According to PET-OMat-S (machine-learned potential), tetragonal PbSi6C7 (I-4m2) has a bulk modulus of 185 GPa.

According to BLYP, tetragonal AlRhTi2 (P4/mmm) (remark: doubtful: it includes the strain energy of another functional's geometry) has a formation energy of -0.6 eV per atom.

At the PET-OMat-S+D3(BJ) (machine-learned potential) level, rhombohedral RbAsF6 (R-3) (pressure: 3 GPa) shows a volume of 14 Å³ per atom.

At the MACE-MPA-0 (machine-learned potential) level, rhombohedral GaFe3O6 (R3) (remark: without LO-TO splitting) shows a highest zone-center phonon of 543 cm⁻¹.

At the PBEsol level, tetragonal ordered Ga0.25Al0.75N (P-4m2) (ε_biax = -2.4% in the (110) plane) shows an electron effective mass of 0.37 electron masses.

At the PBE+U level, triclinic Cr3MoCa4O12 (P1) shows a volume of 11 Å³ per atom.

According to PBEsol, cubic SnFe3 (Fm-3m) (antiferromagnetic order between adjacent (110) planes) has a density of 9.164 g/cm³ and a mean distance to the nearest neighbour of 2.516 Å.

According to PET-MAD-S 1.6 (machine-learned potential), willemite-II Si3N4 (I-43d) has a formation energy of -1.2 eV per atom. Experimentally, Si3N4 (P63) has a formation enthalpy of -828 kJ/mol (powder, 298.15 K, fluorine combustion calorimetry).

According to PBE, tetragonal TaBe12 (I4/mmm) has a density of states within about 0.4 eV of the Fermi level of 0.186 states/eV per atom.

At the MACE-MPA-0+D3(BJ) (machine-learned potential) level, trigonal ordered MoSe1.5Te0.5 (P3m1) (ε_biax = -2.25% in the (0001) plane) shows an energy relative to the unstrained cell of 11.51 meV/atom and a mean in-plane stress, positive in tension of -4.058 GPa.

At the r2SCAN level, CsGeI2Br (Pmmm) shows a calculated smallest direct gap of 2.016 eV.

According to SevenNet-0 (machine-learned potential), rhombohedral BiNbLi2O6 (R3) has an elastic constant C44 of 12.40 GPa, a Poisson's ratio (Hill average) of 0.337, a longitudinal speed of sound in a polycrystal of 4.154 km/s, a transverse speed of sound in a polycrystal of 2.058 km/s and an elastic Debye temperature of 297.3 K.

At the PBEsol level, tetragonal Ir2VTa (P4/mmm) shows a density of states within about 0.2 eV of the Fermi level of 0.868 states/eV per atom and a mean Fermi velocity of 4.314 10⁵ m/s.

At the MACE-MPA-0+D3(BJ) (machine-learned potential) level, tetragonal ordered AgCl0.5I0.5 (P4mm) shows a volume of 25 Å³ per atom.

According to PBE0@PBE, hexagonal ordered W0.5Mo0.5Se2 (P-6m2) (+2.4% equibiaxial strain in (0001), other strain components zero) (remark: doubtful: the step to a band edge, which was taken from another method's bands, may not hold here) has a calculated smallest direct gap of 2.389 eV. When unstrained W0.5Mo0.5Se2 (alloy, P63/mmc) is measured, the smallest direct gap is 1.56 eV (optical absorption at room temperature).

At the LDA (VWN) level, trigonal ordered Hf0.5Zr0.5S2 (P3m1) shows a calculated band gap of 0.8 eV.

According to LDA, trigonal BiCuAg2 (P3m1) (pressure: 2.5 GPa) (remark: doubtful: the k-mesh, or the interpolation on it, may be too coarse) has a density of states within about 0.2 eV of the Fermi level of 0.344 states/eV per atom and a mean Fermi velocity of 8.623 10⁵ m/s.

At the PBEsol level, monoclinic SnRuSr2O6 (C2/m) shows a density of states within about 0.2 eV of the Fermi level of 0.487 states/eV per atom, a spin polarisation near the Fermi level of -99.33 % and a largest spin moment on one atom of 1.330 μB.

According to PBE, hexagonal Ni2Ge (P6_3/mmc) has a lattice constant a of 4.028 Å, a lattice constant c of 5.092 Å, a density of 8.821 g/cm³, a mean distance to the nearest neighbour of 2.399 Å, a shortest distance from Ni to its first shell of neighbours of 2.325 Å and a longest distance from Ni to its first shell of neighbours of 2.651 Å. In the lab, it shows a = 3.95, c = 5.04 Å (NiAs type).

According to PBE, tetragonal CuPtZr2 (P4/mmm) has a lattice constant a of 3.353 Å, a lattice constant c of 6.471 Å, a density of 10.07 g/cm³ and a mean distance to the nearest neighbour of 2.862 Å.

At the PET-MAD-S 1.6 (machine-learned potential) level, trigonal TaHf2 (P3m1) shows a formation energy of 0.1 eV per atom.

According to LAK, SnGe3Se4 (Pm) has a calculated band gap of 0.9 eV.

At the rigid-ion Morse (force field) level, orthorhombic ordered Mg0.5Zn0.5O (Pmn2_1) (under uniaxial strain of +1.5% in the [001] direction) shows a volume of 12 Å³ per atom.

According to PBE+U, Na4CoAl2O6 (Pnnm) has a magnetic moment of 0.2 μB per atom.

According to r2SCAN, orthorhombic LaRbOSe (Pmm2) has a formation energy of -2.2 eV per atom.

According to PBEsol, orthorhombic LiBF4 (Cmcm) has a lowest optical phonon at the zone centre (negative if imaginary) of 27.21 cm⁻¹, a mean electronic relative permittivity of 1.826 and a long-wavelength refractive index (mean over directions) of 1.351.

According to LDA, trigonal MoSnSe2Te2 (P3m1) (remark: doubtful: it includes the strain energy of another functional's geometry) has a formation energy of -0.2 eV per atom.

At the r2SCAN level, monoclinic ordered ZnS0.5Se0.5 (Cm) (ε_biax = -1% in the (100) plane) shows an electron effective mass of 0.16 electron masses.

At the PET-OMat-S (machine-learned potential) level, Fe4Co3Ni (P4/mmm) shows a bulk modulus of 168 GPa.

According to revPBE, orthorhombic ordered Sr0.5Ca0.5TiO3 (Cmcm) (ε_biax = +2% in the (001) plane) (remark: doubtful: differences from other cells or methods may come from unequal k-meshes, smearings or other settings) has an electron effective mass of 0.74 electron masses.

At the LDA level, Pb2CdCl6 (I4/mmm) shows a formation energy of -1.1 eV per atom.

At the PBE level, a sheet of ZrSn2Se6 shows an ionization energy of 6.0 eV.